First-principles data

formula	space group	system	method	remark	result	lab value
monoclinic NbVW2	No. 10	P2/m ordering, 50% unlike pairs	PBE	-	unit cell dimension a 2.752 Å; b 4.466 Å; cell length c 5.249 Å; volumetric mass density 13.36 g/cc; mean distance to the closest neighbouring atom 2.718 Å	-
tetragonal NiAu2O4	No. 88	-	r2SCAN	doubtful	DOS near E_F (about ±0.4 eV) 0.331 states/eV per atom	-
tetragonal PbTiO3	P4mm	-	PBEsol	-	lowest optical-branch frequency at the BZ center (negative for an imaginary mode) 89.38 1/cm; ⟨ε_∞⟩ 7.188; directionally averaged long-wavelength refractive index 2.681; double refraction (n_e − n_o) -0.109	electronic permittivity = 7 (300 K), refractive index = 2.668 (ceramic, at 633 nm, 300 K, ellipsometry)
SrHCl	P4/nmm	-	PBE+D3(BJ)	-	volume per atom 19 Å³ per atom	volume = 19.50 Å³/atom (diffraction)
monoclinic In3Ga2AlSb6	No. 8	-	PET-MAD-S 1.6 (machine-learned potential)	-	Debye characteristic temperature from elastic data 220.4 K	-
1T-molybdenum diselenide	-	-	rev-vdW-DF2	-	unit cell dimension a 3.284 Å; cell length c 6.553 Å; volumetric mass density 6.888 g/cc; mean distance to the closest neighbouring atom 2.556 Å	MoSe2 (hexagonal, P63/mmc): density = 6.9 g/cm³ (298 K)
CaGaAl2As	P3m1	-2% uniaxial strain along [0001]	PW91	-	volume per atom 22 Å³ per atom	-
trigonal Lu2Bi2AsCl	No. 156	-	LDA+SOC	-	DOS near E_F (about ±0.4 eV) 0.671 states/eV per atom	-
rhombohedral Bi2O2Se (bismuth oxyselenide)	No. 160	same cell size and shape as Bi2O2Te	r2SCAN+rVV10	-	calculated E_g 1.4 eV	-
trigonal In8N5P3	No. 156	-	PET-OMat-S (machine-learned potential)	without LO-TO splitting	top zone-centre optical mode 509 1/cm	-
monoclinic HfTiO4 (hafnium titanate)	No. 12	uniaxial strain ∥ [010]: +3%	PET-OMAD-S (machine-learned potential)	-	elastic strain energy 8.184 meV/atom; σ (uniaxial, tension positive) 6.824 GPa	-
hexagonal HfVN2	No. 187	same cell size and shape as HfNbN2	PBEsol	-	mean distance to the closest neighbouring atom 2.194 Å; mean bond length between the V site and its 6 nearest neighbours 2.165 Å	-
MoVN2	P4/mmm	on the lattice of NbVN2	PBE	-	calculated E_g 0.0 eV	-
PrOCl	P4/nmm	-	PET-OMat-S (machine-learned potential)	-	Voigt–Reuss–Hill shear modulus 32.65 GPa; E_Hill 85.31 GPa; stiffness matrix element C11 133.8 GPa; stiffness matrix element C12 47.39 GPa; stiffness matrix element C13 54.57 GPa; stiffness matrix element C33 89.80 GPa	-
orthorhombic In2Al2P3As	No. 25	-	PBEsol	-	E_form -0.4 eV/atom	-
orthorhombic BaHfPt2	No. 38	-	LDA	-	unit cell dimension a 4.161 Å; b 3.618 Å; cell length c 13.01 Å; volumetric mass density 11.97 g/cc; mean distance to the closest neighbouring atom 2.787 Å	-
hexagonal Ni2HgSn	No. 183	-	PBE	-	E_form 0.0 eV/atom	-
monoclinic SnSi3O8	No. 5	-1.2% (001) biaxial strain	HSE06@PBE	-	calculated E_g 5.4 eV	-
orthorhombic TiWAl2	No. 65	-	MS2	-	E_form -0.2 eV/atom	-
tetragonal InLiO	No. 123	at 7.5 gigapascals	LDA	-	volume per atom 12 Å³ per atom	-
orthorhombic SnSi5	No. 44	at 1.5 gigapascals	PBEsol	-	unit cell dimension a 3.941 Å; b 11.82 Å; cell length c 5.593 Å; volumetric mass density 3.302 g/cc; mean distance to the closest neighbouring atom 2.372 Å; smallest first-neighbour distance of tin 2.535 Å	-
tetragonal BaCrSb2	No. 139	uniaxial strain ∥ [001]: -1.5%	PBE	-	total magnetic moment per atom 0.0 μB per atom	-
tetragonal Sn3Ge2	No. 127	-	revTPSS	-	calculated E_g 0.0 eV	-
trigonal SnGe2Se2Te	No. 156	uniaxial strain ∥ [11-20]: +0.75%	PBE	-	elastic strain energy 0.250 meV/atom; σ (uniaxial, tension positive) 0.440 GPa	-
rhombohedral MoSTe	No. 160	+1.5% (0001) biaxial strain	PET-OMAD-S+D3(BJ) (machine-learned potential)	-	lowest optical-branch frequency at the BZ center (negative for an imaginary mode) 163.1 1/cm	-
tetragonal InGa2SbN4	No. 111	-	LDA	-	lowest optical-branch frequency at the BZ center (negative for an imaginary mode) 87.50 1/cm	-
rhombohedral Tl3NSe3	No. 160	-	r2SCAN	-	calculated E_g 0.2 eV	-
tetragonal Sr2AlTaO6 (strontium aluminum tantalate)	No. 123	-	PBEsol	doubtful	effective mass of electrons 0.40 m0	-
rhombohedral Mg2AuCu3	No. 166	(0001)-plane biaxial strain: +1.5%, cell clamped out of plane	PBE+D3	-	DOS near E_F (about ±0.2 eV) 0.431 states/eV per atom	-
orthorhombic IrCoSi2	No. 31	-	PBEsol	-	E_form -0.6 eV/atom	-
cubic Sr2HfPbO6	No. 225	at 4.5 gigapascals	PBEsol	-	volume per atom 14 Å³ per atom	-
BiSbTe3	R3m	-	PBE+D3(BJ)	-	volume per atom 33 Å³ per atom	-